At the GGA-PBE level, an AlB2-type thorium disilicide(202̄1) slab shows a workfunction of 3.88 eV.
At the r2SCAN+D4 level, 1T-titanium disulphide shows an E_form of -1.52 eV per atom. In the lab, it shows a formation enthalpy of -407.1 kJ/mol (A (low-temperature solid), 298 K).
At the HSE06+D3 level, BeSnI4 (Cm) shows a total magnetic moment per atom of 0.00 Bohr magnetons per atom.
According to VASP (mBJ), 1 µm of GaP, doped to 1e15 cm⁻³ has a breakdown voltage (BV) of 54.2 V and a drift velocity of electrons at breakdown of 0.666 10⁷ cm/s.
At the r2SCAN meta-GGA level, MgTl (R3̄m, No. 166) shows an E_form of 0.03 eV per atom. Experiment gives MgTl (Pm-3m) a formation enthalpy of -12 kcal/mol (298 K).
According to PET-MAD corrected by r2SCAN, by classical dynamics, Cu₅Zn₂Sc₂S₈ (Pm, No. 6) (element: Cu, temperature: 600, vacancies: 0) has an activation energy of copper self-diffusion in the defect-free crystal from molecular dynamics with a DFT-corrected interatomic potential of 0.31 eV.
At the the free ion's multiplets level, uranium diarsenide (UAs₂) (P4/nmm, No. 129) shows a free-ion μ_eff of the f ion at 300 K of 3.7 μ_B.
According to GGA-PBE, the (110) surface of Hf3Al (Pm-3m) has a surface energy of 1.98 J/m².
At the the study of doping limits (r2SCAN+rVV10, against HSE06's band edges) level, ordered GaSb₀.₂₅As₀.₇₅ (P222₁, No. 17) shows a depth of the n-type pinning level below the bottom of the conduction band of -0.26 eV and a p-type pinning level E_pin − E_VBM of -0.84 eV.
According to r2SCAN+rVV10, Tl(BF₄)F₂ (P2₁, No. 4) has a total magnetic moment per atom of 0.00 Bohr magnetons per atom.
According to r2SCAN meta-GGA, GaSbO4 (I41md) has a calculated bandgap energy of 1.73 eV.
At the DFT code (LDA) level, CH3 on Si(111) at −2.5% strain shows an energy change upon grafting of 0.268 eV per site and an E_vac − E_VBM of 3.59 eV.
At the GGA-PBE level, C15 HfMo₂ shows a cell volume per atom of 18.1 Å3/atom. Experimentally, it has a volume of 17.97 Å³/atom (diffraction).
At the r2SCAN meta-GGA level, LuScN₂ (R3̄m, No. 166) shows a total magnetic moment per atom of 0.00 Bohr magnetons per atom.
According to r2SCAN+rVV10, Y₂RuPd (Fm3̄m, No. 225) has an E_form of -0.61 eV per atom.
At the DFT code (PBE) level, NbC on nitride planes Al·Al·Al·Al·Al·Al·Al·Al·Al·Al·Al·Al on GaN at −0.2% strain, In in channel plane 2 (remark: planes in order from the GaN) shows a sheet carrier density of 20.0 10¹²/cm², an average barrier height of 2.00 eV, a smallest out-of-plane buckling of a nitride atomic layer of 0.58 angstrom, a depth of the confined electron gas of 3.82 angstrom and a subband spacing of 0.841 eV.
According to r2SCAN+D4, an YGeBr₂Cl₃(001) slab (P2₁/m, No. 11) has a surface energy of 0.14 J/m².
According to r2SCAN+rVV10, ZrTaS₄ (P2/m, No. 10) has a cell volume per atom of 20.9 Å3/atom.
According to our DFT code (LDA), Ir/AlP(2 ML)/Si(110) has a common logarithm of the midgap density of states (DOS) of 13.63 per eV and cm², a work per unit area to separate the interface into two free surfaces of 2.27 J/m² and an index of interface behaviour S of 0.064.
At the r2SCAN+rVV10 level, CsNaS (P4/nmm, No. 129) shows an E_form of -1.33 eV per atom.
At the r2SCAN meta-GGA level, Pb₃Ta₄O₁₃ (R3m, No. 160) shows an E_form of -2.63 eV per atom.
At the VASP (PBEsol with hybrid band edges) level, aluminum-doped 4H-SiC with a doping concentration of 10^17.2 cm⁻³, annealed at 1200 °C after growth at 1300 °C, an anion share of 0.5 and a hydrogen pressure of 10^−1 bar (remark: hydrogen from H2 or its compound with the anion, whichever gives it the lower chemical potential) shows a log10 p (cm^-3) of 15.38, a base-10 logarithm of the compensating charge per cubic centimeter of 12.14, a log₁₀ solid solubility (cm⁻³) of 18.64 and a thermodynamic supersaturation of -0.861 eV.
According to r2SCAN meta-GGA, cobalt monogermanide (CoGe) (Pnma, No. 62) has a total magnetic moment per atom of 0.00 Bohr magnetons per atom.
At the r2SCAN+rVV10 level, the (001) surface of SrNi2Ge2 (I4/mmm) (no spin) shows a surface energy of 1.26 J/m².